compound  symmetry  case  expt.  method  result
Cd4ZnSe5  R-3m  -  -  GGA-PBEsol  E_form -0.45 eV/atom
cesium silver antimony chloride double perovskite  -  -  a = 10.713 Å (powder X-ray diffraction)  GGA-PBEsol  a-axis length 10.57 Å; calculated density 3.988 g/cm^3; mean NN distance 2.859 Å
MgCd4S4Te  R3m  +2.4% uniaxial strain along [0001], other dimensions held  -  HSE  calculated minimum direct band gap 0.688 eV; strain energy 4.176 meV per atom; uniaxial stress σ (positive in tension) 2.073 GPa
HfPt2Se4Te2  Cm  -  -  r²SCAN+D3(BJ)  calculated density 8.626 g/cm^3; mean NN distance 2.580 Å; a-axis length 19.09 Å; unit-cell parameter b 3.804 Å; c-axis length 6.043 Å; interaxial angle β in the conventional cell 90.94 °
ordered TaCoSi0.5Ge0.5  Pm, No. 6  -  -  AM05  calculated energy band gap 0.00 eV
AgNi3Cu2  P-3m1, No. 164  in the CoNi3Cu2 lattice  -  HSEsol  calculated energy band gap 0.00 eV
TiFeCoGe  F-43m, No. 216  -  -  GGA-PBEsol  cell volume per atom 11.8 A^3/atom
ordered Sr0.5Ca0.5FeO2  I4/mmm, No. 139  -  -  HSE  net magnetic moment μ 1.00 μB per atom
MnFe3Si4  R3, No. 146  -  -  PET-OMat-S (machine-learned potential)  cell volume per atom 11.1 A^3/atom
Fe4Pt4Ni  I4/mmm, No. 139  at p = 8 GPa  -  HSE  calculated energy band gap 0.00 eV
Mo4Co3Ni3  P3m1, No. 156  -  -  r²SCAN  near-Fermi-level density of states (DOS, window half-width ≈ 0.2 eV) 0.875 states/eV per atom; spin polarisation near the Fermi level -31.91 %; maximum site-projected spin moment 2.001 μ_B
ScRhIn5  P4/mmm, No. 123  -  -  MS1  reflectance at 589 nm 58.91 %; refractive index n (λ = 589 nm) 3.148; k at 589 nm 3.666; refractive index n (λ = 193 nm) 0.877; k at 193 nm 2.362
ordered Be2Hf0.25Zr0.75  Fmmm, No. 69  -  -  PBEsol+SOC  near-Fermi-level density of states (DOS, window half-width ≈ 0.4 eV) 0.673 states/eV per atom
AgCuZn4  C2/m, No. 12  -  -  GGA-PBEsol  near-Fermi-level density of states (DOS, window half-width ≈ 0.2 eV) 0.201 states/eV per atom
Co6IrGe4  P3m1  -  -  MVS  near-Fermi-level density of states (DOS, window half-width ≈ 0.4 eV) 1.020 states/eV per atom; spin polarisation near the Fermi level -60.87 %; maximum site-projected spin moment 2.015 μ_B
YTi2BiO6  I4mm  -  -  PBEsol+DMFT  largest paramagnetic-state d-shell local moment at long times 0.939 μ_B; largest instantaneous d-electron local moment 1.381 μ_B; ratio of the quasiparticle effective mass to the band mass 4.469